Simulation summary

At the r2SCAN meta-GGA level, Sr2Ca2Ni3C5 in C2/m shows a Ni 3d orbital occupancy per atom of 8.8, a centre of gravity of the occupied Ni 3d states with respect to the Fermi energy of -2.12 eV, a C 2p orbital occupancy per atom of 3.5 and a centre of gravity of the occupied C 2p states with respect to the Fermi energy of -4.75 eV. According to r2SCAN meta-GGA, Sc3CuAu2In3 in P-62m has an absorptive part of the interband relative permittivity at 3 eV of 16 and an absorptive part of the interband relative permittivity at 5 eV of 8.6. According to r²SCAN+rVV10, Tl2HoInI6 in R3 (remark: 4f levels left out) has a calculated direct band gap of 2.78 eV, a calculated E_gap with SO coupling of 2.54 eV and a calculated lowest direct energy gap with spin–orbit effects of 2.60 eV. At the r2SCAN meta-GGA level, U2Rh2Sn in P4/mbm shows an absolute local spin moment on U including SOC of 1.71 μB. According to r2SCAN meta-GGA, Y2ZrInC in P4/mmm has a formation energy of -0.64 eV/atom. At the r2SCAN meta-GGA level, Sr3Ir2Sn4 in C2/m shows an elastic tensor component C11 of 71.6 GPa, an elastic tensor component C12 of 51.3 GPa, an elastic tensor component C13 of 26.7 GPa, an elastic tensor component C22 of 112 GPa, an elastic tensor component C23 of 27.1 GPa and an elastic tensor component C33 of 120 GPa. At the r2SCAN meta-GGA level, Ac3O4I in P4/mmm shows an Ac 6d orbital occupancy per atom of 1.2, a band center ε_6d − E_VBM of occupied Ac states of -1.65 eV, an Ac 5f orbital occupancy per atom of 0.4, a band center ε_5f − E_VBM of occupied Ac states of -1.07 eV, an O 2p orbital occupancy per atom of 4.7 and a band center ε_2p − E_VBM of occupied O states of -1.05 eV. At the r²SCAN + spin-orbit coupling level, GaSF in Pmn21 shows a spin splitting of the valence band of 1 meV and a conduction-electron spin splitting of 0.00 meV. At the r²SCAN+rVV10 level, CsLiPbCl6 in P312 shows a band center ε_3p − E_VBM of occupied Cl states of -0.93 eV. At the r2SCAN meta-GGA level, skutterudite CoAs3 in Im-3 shows an energy spacing of the two uppermost valence bands of 1.14 eV. In experiments on (C6H8N4)Cl2 (C2/m), the volume is 11.60 Å³/atom (293 K, diffraction). According to r²SCAN+rVV10, (C6H8N4)Cl2 in C2/m has a mean atomic volume of 11.0 Å^3/atom. According to r2SCAN meta-GGA, BiRhO3 in Cmcm has an energy spacing of the two uppermost valence bands of 0.36 eV. At the r2SCAN meta-GGA level, Na2WO4 in Fd-3m shows a ⟨q_Bader⟩(Na) of 0.89 e, a ⟨q_Bader⟩(W) of 2.93 e and a ⟨q_Bader⟩(O) of -1.18 e. At the r2SCAN meta-GGA level, La2PdPt4Si3 in P-4m2 shows a Pt 5d orbital occupancy per atom of 8.9, a centre of gravity of the occupied Pt 5d states with respect to the Fermi energy of -3.95 eV, a Si 3p orbital occupancy per atom of 2.8 and a centre of gravity of the occupied Si 3p states with respect to the Fermi energy of -3.92 eV. According to r2SCAN meta-GGA, RuRh2Pt3 in P21/m has a Ru 4d orbital occupancy per atom of 7.1, a centre of gravity of the occupied Ru 4d states with respect to the Fermi energy of -3.03 eV, a Rh 4d orbital occupancy per atom of 8.2, a centre of gravity of the occupied Rh 4d states with respect to the Fermi energy of -2.97 eV, a Pt 5d orbital occupancy per atom of 8.8 and a centre of gravity of the occupied Pt 5d states with respect to the Fermi energy of -3.95 eV. According to r²SCAN+rVV10, YHBrCl in R3m has an energy spacing of the two uppermost valence bands of 0.71 eV.